Calculated properties

* hexagonal ordered Ta0.5Nb0.5Pd3 in P-6m2, +1% biaxial strain in the (11-20) plane: HSE06 density of states within about 0.2 eV of the Fermi level 0.384 states/eV per atom
* Cu in Im-3m: r2SCAN density of states within about 0.2 eV of the Fermi level 0.294 states/eV per atom, mean Fermi velocity 11.37 10⁵ m/s, energy relative to the fcc structure 30.61 meV/atom
* tetragonal La2Ni4GeSb3 in P-4m2: PBEsol (remark: doubtful) density of states within about 0.2 eV of the Fermi level 0.470 states/eV per atom
* 1T-titanium diselenide: PBEsol density of states within about 0.2 eV of the Fermi level 0.330 states/eV per atom, mean Fermi velocity 3.638 10⁵ m/s
* ZrPt6Ag in P4/mmm: SCAN density of states within about 0.2 eV of the Fermi level 0.825 states/eV per atom
* orthorhombic tantalum niobium nitride TaNb2N3 in Immm, at 3 GPa: PBEsol density of states within about 0.2 eV of the Fermi level 0.438 states/eV per atom
* orthorhombic Ti-Ta-Re compound TiTaRe3 in Fmm2: r2SCAN density of states within about 0.2 eV of the Fermi level 0.555 states/eV per atom
* Si4CSn3 in R3m, at 3 GPa: TPSS density of states within about 0.2 eV of the Fermi level 0.180 states/eV per atom
* L21 NbCo2Al, at 8 GPa: HSE06 density of states within about 0.2 eV of the Fermi level 0.135 states/eV per atom, spin polarisation near the Fermi level 96.57 %, largest spin moment on one atom 1.310 μB [experiment: NbCo2Al (Fm-3m) at ambient pressure: ordered moment 0.67 μB (for Co)]
* orthorhombic gadolinium iron germanide GdFeGe2 in Cmcm: r2SCAN (remark: doubtful: it relaxed to a cell whose proportions differ from the given one's by over 8%) density of states within about 0.2 eV of the Fermi level 0.471 states/eV per atom, spin polarisation near the Fermi level -27.53 %, largest spin moment on one atom 7.119 μB
* A15 Zr3Au, -1.5% biaxial strain in the (111) plane: PBEsol density of states within about 0.2 eV of the Fermi level 1.063 states/eV per atom, mean in-plane stress, positive in tension -2.872 GPa
* orthorhombic TaSi3C4 in Amm2: GFN1-xTB (tight binding) density of states within about 0.2 eV of the Fermi level 0.505 states/eV per atom, shear modulus (Hill average) 85.13 GPa, Young's modulus (Hill average) 220.6 GPa, Poisson's ratio (Hill average) 0.295, longitudinal speed of sound in a polycrystal 7.332 km/s, transverse speed of sound in a polycrystal 3.951 km/s